DFT results

When the (010) facet of Pb3SnSe2Te2 (Cm) (d_slab = 4.4 Å) is calculated with HSE06 hybrid DFT, the calculated E_gap is 1.7 eV. When Ni2Fe2Co2Pd (Pm) is calculated with HSE06 hybrid DFT, the calculated E_gap is 0.0 eV. When the (010) facet of ordered In0.2Ga0.8Sb (Imm2) (d_slab = 10.9 Å) is calculated with HSE06 hybrid DFT, the calculated E_gap is 1.0 eV. We ran r2SCAN+D3(BJ)-ATM on the (110) surface of Sc2InAlN4 (P4/mmm) (8.9 Å film) and found that its calculated E_gap is 0.8 eV. When MgO (P6_3mc) is calculated with TM, the calculated E_gap is 3.5 eV. Measurements on MgO (Fm-3m) find a band gap of 7.8 eV. When the (010) facet of ordered Sc0.6Ga0.4N (Immm) (d_slab = 6.7 Å) is calculated with HISS, the calculated E_gap is 2.5 eV. When the (11-20) facet of Ca2LaBiO6 (R-3) (d_slab = 9.0 Å) is calculated with SOGGA, the calculated E_gap is 1.7 eV. We ran HSE06 hybrid DFT on TiTa4Mo5 (P4/mmm) and found that its calculated E_gap is 0.0 eV.